DFT results

* Ge2Sb2SeTe4 in Cm: r²SCAN+rVV10 calculated band gap 0.00 eV [measured: Ge2Sb2SeTe4 (alloy, R-3m): band gap 0.59 eV (film, FTIR reflectance and ellipsometry)]
* Ba2AgO2F in R-3m, No. 166: N12-SX calculated band gap 4.09 eV
* VWRh4 in P2/m, No. 10: HISS+SOC calculated band gap 0.00 eV
* BaCuAuP4 in Fdd2, No. 43: HSE06 calculated band gap 0.75 eV
* WRu3Al2, slab cut parallel to the (110) plane, approx. thickness: 8 Å, orientation: {110} (parent cubic basis): HSE06 calculated band gap 0.00 eV
* Cs2PtF4Br2 in I4/mmm, No. 139: HSE06 calculated band gap 3.01 eV
* BaPdZn2 in R3m, (11-20) surface, 6.6 Å film: HSE12s calculated band gap 0.00 eV
* HfZrAg2 in P4mm, No. 99, (110) facet, 9.7 Å thick layer: HSE06 calculated band gap 0.00 eV
* ZnAlAsSe in R3m, No. 160, (11-20) facet, 8.0 Å thick layer: TASK calculated band gap 2.92 eV
* ZrCd3 in Pm-3m, No. 221, (111) facet, 15.0 Å thick layer: PBEsol calculated band gap 0.00 eV
* Ga6As5N in P31m, No. 157: HSE06 calculated band gap 0.54 eV
* Al2PbBr6 in R3: HSE06+D3(BJ) calculated band gap 3.21 eV
* Y3AuAl3Ge2 in P-62m, No. 189: r²SCAN+SOC calculated band gap 0.00 eV
* strontium orthovanadate (Sr3V2O8) in R-3m, No. 166: PBEsol+U calculated band gap 3.97 eV [measured: optical gap 3.85 eV (rhombohedral, fundamental absorption boundary, optical absorption)]
* MnNiSe3 in R-3, No. 148, (0001) facet, 10.5 Å thick layer: PBEsol calculated band gap 0.00 eV
* V2NbGa2 in P4/mbm, No. 127: HSE12s calculated band gap 0.00 eV